Q: What does DFT (LDA) give for InGaSe2 in P4/nbm (remark: doubtful: it includes the strain energy of another functional's geometry)?
A: The formation energy is -0.38 eV per atom.

Task: estimate the PBE+D3(BJ) result for a Zn₃MgO₄(010) slab in Cm, no. 8 (t_film = 4.9 Å).
Answer: electron affinity 3.95 eV

Task: estimate the DFT-PBEsol result for a V_Ca⁰ center in B1 CaTe (32-atom simulation cell).
Answer: mean outward shift of the defect site's first shell of neighbours 0.022 Å and largest shift of a host atom 0.046 Å

Q: What does PBE0@PBE give for a V_S⁰ center (next to 3 Mo) in MoWS₄ in P-6m2, no. 187 (24-atom simulation cell)?
A: The calculated widest gap near the Fermi level is 1.307 eV and the calculated gap between filled and empty levels is 1.307 eV.
Experimentally, undoped MoWS4 (alloy, P63/mmc) has a band gap of 1.4 eV (photoluminescence at ambient conditions).

Task: estimate the DFT-PBE result for a (001)-oriented surface of osbornite (TiN) (t_film = 6.3 Å) (remark: doubtful: it includes the strain energy of another functional's geometry).
Answer: surface energy 1.15 J/m²

Q: What does DFT (LDA) give for a SnGe(0001) slab in R-3m, no. 166 (H-terminated 14.1 Å slab) (remark: doubtful: it includes the strain energy of another functional's geometry)?
A: The surface energy relative to the bulk and H2 molecules is 0.412 J/m².

Task: estimate the DFT-PBE result for a neutral C interstitial in Ag in Fm-3m (27-atom cell) (remark: doubtful).
Answer: density of states within about 0.4 eV of the Fermi level 0.296 states/eV per atom

Task: estimate the DFT-PBE result for a sheet of MoSeTe in P6₃mc, no. 186 (2-layer) (remark: doubtful).
Answer: ionization potential 4.17 eV

Q: What does r²SCAN+rVV10 give for a sheet of graphite (C) in P6₃/mmc, no. 194 (2-layer)?
A: The cleavage energy is 0.40 J/m².

Q: What does MEAM (force field) give for NiCoFe₂ in P4/mmm, no. 123?
A: The bulk modulus is 202 GPa.

Task: estimate the DFT-PBEsol result for Al substituting for Hg (site 3 of 3) in Sr3Ca3Hg4 in Amm2 (25% Al).
Answer: lattice constant a 4.360 Å, lattice constant b 12.38 Å, lattice constant c 11.93 Å, mean distance from the doped site to its 9 nearest neighbours 3.314 Å and change in volume per atom -0.159 %

Q: What does PET-OMat-S (machine-learned potential) give for SnCa₂Ge in Amm2, no. 38?
A: The lowest optical phonon at the zone centre (negative if imaginary) is 58.05 cm⁻¹.

Task: estimate the DFT-PBE result for InAlO3 in R32.
Answer: calculated band gap 2.37 eV

Q: What does DFT-r2SCAN give for the (11-20) surface of AlBNSb in P3m1 (3.4 Å film)?
A: The mean distance to the nearest neighbour is 1.719 Å, the distance between the film's outermost nuclei is 2.765 Å and the shortest distance between two atoms is 1.404 Å.

Task: estimate the DFT-PBEsol result for a Zn₂CdMgO₄(010) slab in Cm, no. 8 (t_film = 6.6 Å).
Answer: ionization potential 5.89 eV

Task: estimate the DFT-PBE result for a neutral Ge vacancy (site 3 of 3) in a sheet of GeP (36-atom cell).
Answer: height between the outermost atoms 4.948 Å, mean outward shift of the defect site's first shell of neighbours -0.673 Å and largest shift of a host atom 2.258 Å

Task: estimate the DFT-PBEsol result for TaScO₄ in I4₁md, no. 109.
Answer: lattice constant a 6.704 Å, lattice constant c 6.253 Å, density 6.851 g/cm³, mean distance to the nearest neighbour 1.974 Å and shortest distance between two atoms 1.912 Å

Task: estimate the DFT (LDA) result for a V_Al⁰ center (site 3 of 3) in Al₆WNb in Cmmm, no. 65 (32-atom simulation cell).
Answer: density of states within about 0.4 eV of the Fermi level 0.177 states/eV per atom

Q: What does DFT-PBEsol give for an Al₂InScN₄(110) slab in Imma, no. 74 (t_film = 6.5 Å)?
A: The mean distance to the nearest neighbour is 2.078 Å, the distance between the film's outermost nuclei is 4.621 Å and the shortest distance between two atoms is 1.981 Å.

Task: estimate the MACE-MPA-0 (machine-learned potential) result for a Mg_Ag center in InAgTe₂ in R3m, no. 160 (site fraction 1/7).
Answer: substitution energy -1.16 eV

Task: estimate the DFT-PBEsol result for a tetragonal WO₃(100) slab in P4/ncc, no. 130 (t_film = 7.9 Å).
Answer: electron affinity 6.67 eV
Experimentally, WO3 (P21/c) has an electron affinity of 6.4 eV.

Task: estimate the DFT-PBE result for the (010) surface of MnP-type PdGe in Pnma (5.4 Å film).
Answer: work function 4.43 eV

Q: What does DFT (LDA) give for a neutral Cl-on-Br antisite in Na2ClBr in R-3m (28-atom cell, from the pure elements)?
A: The formation energy is -0.33 eV.

Q: What does DFT (LDA) give for a half-Heusler NiScSb(110) slab in F-43m, no. 216 (t_film = 6.4 Å) (remark: doubtful: it includes the strain energy of another functional's geometry)?
A: The surface energy is 1.84 J/m².

Task: estimate the DFT-PBEsol result for a B1 PbS(110) slab (t_film = 6.3 Å).
Answer: surface energy 0.65 J/m²

Task: estimate the RPBE result for a Cl_Se center (next to 1 Hf and 2 Ta) in a sheet of TaHfSe₄ (12.5% Cl-doped, at an in-plane biaxial strain of -3%) (remark: doubtful).
Answer: work function 4.82 eV

Task: estimate the DFT-PBEsol result for the (010) surface of HfTi3N2 in Amm2 (7.0 Å film).
Answer: density of states within about 0.2 eV of the Fermi level 0.838 states/eV per atom

Q: What does PBE+rVV10L give for LiInO2 in I41/amd?
A: The calculated smallest direct gap is 2.590 eV.

Task: estimate the DFT-PBE result for a neutral Mg vacancy (site 1 of 2) in Mg4GeSiO8 in P3m1 (28-atom cell).
Answer: net spin moment of the cell 2 μB and largest spin moment on one atom 0.418 μB

Task: estimate the DFT-PBE result for Mg₂Li₃ in C2/m, no. 12.
Answer: volume 20.7 Å³ per atom

Q: What does DFT-r2SCAN give for PtPdSi₂ in P2₁/m, no. 11?
A: The density of states within about 0.4 eV of the Fermi level is 0.229 states/eV per atom.

Task: estimate the DFT (LDA) result for Si₂CGe in R3m, no. 160 (with +0.5% equibiaxial strain parallel to (0001) in the ordered crystal's frame).
Answer: density of states within about 0.4 eV of the Fermi level 0.205 states/eV per atom